Calculated properties

With PET-MAD-S 1.6 (machine-learned potential), we obtain for Pd2CuAl4 [P4/mmm] a Hill-averaged shear modulus GH of 52.31 GPa, an E_VRH of 137.7 GPa, an elastic modulus C11 of 214.6 GPa, an elastic modulus C12 of 52.86 GPa, an elastic modulus C13 of 104.4 GPa and an elastic modulus C33 of 172.3 GPa.
With PBEsol, we obtain for AlBN2 [P-4m2] a density of 3.386 g cm⁻³, an average nearest-neighbour interatomic distance of 1.693 Å, a lattice parameter a of 2.796 Å, a unit cell dimension c of 4.128 Å and an average distance from the N site to its 2 nearest neighbors of 1.643 Å.
Calculations on PtNiGe2Si2 [R-3m] (+1.2% uniaxial strain along [0001]) with MACE-MPA-0 (machine-learned potential) (remark: without LO-TO splitting) yield a highest phonon wavenumber at q = 0 (without LO–TO splitting) of 259 cm⁻¹.
Experimentally, ZrO2 (P42/nmc) has a highest zone-centre phonon of 648 cm⁻¹ (tetragonal, powder, Raman spectroscopy). Calculations on tetragonal zirconium oxide with PET-OMAD-S (machine-learned potential) (remark: without LO-TO splitting) yield a highest phonon wavenumber at q = 0 (without LO–TO splitting) of 632 cm⁻¹.